Calculated properties

[TASK] CdZnSe2 (P-4m2), +2% biaxial strain in the (001) plane: calculated Eg = 2.24 eV; vs experiment: unstrained CdZnSe2 (alloy, F-43m): band gap 2.1 eV (experimental value quoted from Adachi's 2009 compilation)
[PET-OMat-S (machine-learned potential)] TaFePtPd (I-4m2), -2% biaxial strain in the (001) plane (remark: without LO-TO splitting): highest Γ-point phonon frequency = 187 1/cm
[r²SCAN] Al4SnSiTe2 (I-4), on the lattice of Al4SnSiSe2: mean nearest-neighbour distance = 2.449 Å, mean bond length between the Te site and its 4 nearest neighbours = 2.639 Å
[r2SCANh+SOC] monoclinic Cd3 Mg1 Se1 Te3 (No. 6): calculated Eg = 1.58 eV
[PET-MAD-S 1.6 (machine-learned potential)] tetragonal Ru3 V2 Zr1 (No. 123): VRH shear modulus G = 64.36 GPa, VRH Young's modulus = 171.1 GPa, elastic stiffness c11 = 316.3 GPa, elastic stiffness c12 = 91.92 GPa, elastic stiffness c13 = 96.72 GPa, elastic stiffness c33 = 298.3 GPa
[MACE-MPA-0 (machine-learned potential)] trigonal Co1 Ni3 Pt2 (No. 156) (remark: without LO-TO splitting): highest Γ-point phonon frequency = 255 1/cm
[PET-OMat-S (machine-learned potential)] Sc4AlN5 (I4/m) (remark: without LO-TO splitting): highest Γ-point phonon frequency = 584 1/cm
[PBEsol] tetragonal Li1 Mo1 O4 Rb1 (No. 82): VRH shear modulus G = 10.72 GPa, VRH Young's modulus = 27.46 GPa, elastic stiffness c11 = 48.60 GPa, elastic stiffness c12 = 12.48 GPa, elastic stiffness c13 = 13.34 GPa
[HSE06] alpha′-Ag3In (No. 221), -0.5% uniaxial strain along [111] (remark: doubtful: the k-mesh, or the interpolation on it, may be too coarse; without LO-TO splitting): highest Γ-point phonon frequency = 146 1/cm
[PBEsol] AgNaCu2Se2 (P-3m1): cell volume per atom = 18.3 Å³/atom
[PBEsol] tetragonal Ca1 Ga1 N3 Sr2 (No. 123): cell volume per atom = 17.9 Å³/atom
[TM] monoclinic Cs3 La3 S5 Te1 (No. 8): formation energy per atom = -1.89 eV/atom
[r2SCAN+D3(BJ)] cubic F6 Li1 Mo1 Rb2 (No. 225), on the lattice of K2LiMoF6: magnetic moment = 0.30 Bohr magnetons per atom
[SevenNet-0 (machine-learned potential)] tetragonal Ag1 Al4 Ni2 Rh1 (No. 123): lowest optical phonon frequency at Γ (imaginary shown as negative) = -41.47 1/cm
[PBEsol] LaZn (R-3m): cell volume per atom = 25.1 Å³/atom; vs experiment: LaZn (Pm-3m): volume 26.37 Å³/atom (diffraction)
[HSE12s] orthorhombic C1 Ge3 Pb1 Si3 (No. 38), +2.25% biaxial strain in the (010) plane: calculated Eg = 0.00 eV
[r²SCAN] rhombohedral Ge1 Sr1 Te2 (No. 166): mass per unit volume = 5.320 g/cc, mean nearest-neighbour distance = 3.132 Å, unit-cell parameter a = 4.485 Å, unit cell dimension c = 22.34 Å, mean bond length between the Sr site and its 6 nearest neighbours = 3.317 Å
[WC] cubic Br1 Cl3 Li4 (No. 221), -1.2% biaxial strain in the (001) plane: cell volume per atom = 17.1 Å³/atom
[PBEsol] hexagonal Te1 Zn1 (No. 181): cell volume per atom = 25.1 Å³/atom; vs experiment: Te1 Zn1 (F-43m): volume 28.22 Å³/atom (diffraction)
[PET-MAD-S 1.6 (machine-learned potential)] tetragonal Al1 B1 Cu2 Se4 (No. 82), -3% uniaxial strain along [001]: lowest optical phonon frequency at Γ (imaginary shown as negative) = 66.73 1/cm
[MACE-MPA-0 (machine-learned potential)] hexagonal Mo1 Ni3 (No. 194) (remark: without LO-TO splitting): highest Γ-point phonon frequency = 212 1/cm
[r²SCAN] GaAl4As4Sb (I-4m2): CBM effective mass = 0.16 m0
[r²SCAN] rhombohedral Al1 N5 Sc2 Y2 (No. 160): lowest optical phonon frequency at Γ (imaginary shown as negative) = 103.3 1/cm
[SevenNet-l3i5 (machine-learned potential)] K2SeCl4 (I4/mmm): lowest optical phonon frequency at Γ (imaginary shown as negative) = 46.27 1/cm